Calculated properties

ordered Hf₀.₅Ti₀.₅C (No. 123) / PET-MAD-S 1.6 (machine-learned potential) / shear modulus (Hill average) 176.5 GPa / Young's modulus (Hill average) 418.7 GPa / elastic constant C11 457.4 GPa / elastic constant C12 127.4 GPa / elastic constant C13 84.87 GPa / elastic constant C33 489.9 GPa
C₃HfTa₂ (No. 164), V(Ta)× defect (site 1 of 3), 48-atom simulation cell, with respect to the elemental phases / PBEsol / formation energy 5.93 eV
CGeSi₂(112̄0) surface (No. 160), film thickness 8.5 Å / PBE+D3(BJ) / work function 4.59 eV
GaLiO₂(100) surface (No. 33), film thickness 13.5 Å / HSE06 / calculated smallest direct gap 3.622 eV; vs experimental value: bulk GaLiO2 (Pna21): band gap = 5.6 eV (powder, optical band gap)
WC-type NNb(112̄0) surface, film thickness 10.3 Å / PBEsol / surface energy 3.24 J/m²
ClPW, P(Cl)× defect in a sheet, 36-atom supercell / PBEsol / height between the outermost atoms 3.353 Å / mean outward shift of the defect site's first shell of neighbours -0.046 Å / largest shift of a host atom 0.047 Å
wolframite-type ScTaO4 (P2/c) / LDA / mean distance from Sc to its 8 nearest neighbours 2.361 Å
ordered Hg₀.₈Zn₀.₂Te (No. 8), V(Te)× defect (site 3 of 5), 30-atom simulation cell, with respect to the elemental phases / r2SCAN+rVV10 (remark: doubtful: it includes the strain energy of another functional's geometry) / formation energy 1.35 eV
hexagonal GaInO₃ (No. 194), V(In)× defect, 30-atom supercell / PBEsol / mean outward shift of the defect site's first shell of neighbours 0.249 Å / largest shift of a host atom 0.250 Å
MoS₂, V(Mo)× defect in a sheet, in-plane strain ε_xx = ε_yy = +1.5%, 36 atoms per cell / HSE06@PBE / calculated gap between filled and empty levels 0.833 eV
NbSe₃TeW (No. 156), Ta(W) defect, site fraction 1/4 / PBE (remark: doubtful) / density of states within about 0.4 eV of the Fermi level 0.569 states/eV per atom
Ba2Li2CS (P-6m2), neutral S vacancy, 24-atom cell, from the pure elements / MS2 (remark: doubtful: it includes the strain energy of another functional's geometry) / formation energy 4.79 eV